Calculated properties

Mn12Fe17 [#217] / PBEsol+DMFT at 600 K with a fixed double counting, paramagnetic / DMFT spectral gap in the paramagnetic state 0.0 eV / largest DMFT instantaneous on-site magnetic moment (z component) 2.66 Bohr magnetons / largest long-lived local moment along one axis in paramagnetic DMFT 2.30 Bohr magnetons
MnFeB [C2/m] / r2SCAN / bulk modulus B_0 181 GPa
Ba2Mg(BO3)2 [#166] / AFQMC on cohesion (with the RPA's size correction) / atomisation energy per atom calculated with AFQMC 6.15 eV atom⁻¹ / ratio of the correlation contribution to the total cohesive energy 30 %
SrCeH4 [#123] / PBEsol / average volume per atom 14.4 Å³ per atom
HgAsP [#24], (011) face / r2SCAN / specific surface energy 0.39 J/m²
Ga2GeS [I-42d] / r2SCAN / bulk modulus B_0 65 GPa
CsCu4S3 [P4/mmm], (103) surface / r2SCAN (remark: perhaps lowered by a distortion) / specific surface energy 0.29 J/m²
monoclinic Cu2GeS3 / r²SCAN+rVV10 / average volume per atom 18.1 Å³ per atom
chalcopyrite AgGaSe2 / HSE06 / calculated direct gap E_g^dir 1.44 eV; vs experiment: band gap 1.8 eV (powder, optical band gap)
Ti3Tc2Al [#227] / r2SCAN / magnetization M 0.00 μB per atom
Li4Al3Cr3Sb2O16 [#8], (110) face / r²SCAN+U / specific surface energy 1.12 J/m²
Co6Si2B [P-62m] / r2SCAN / average volume per atom 10.0 Å³ per atom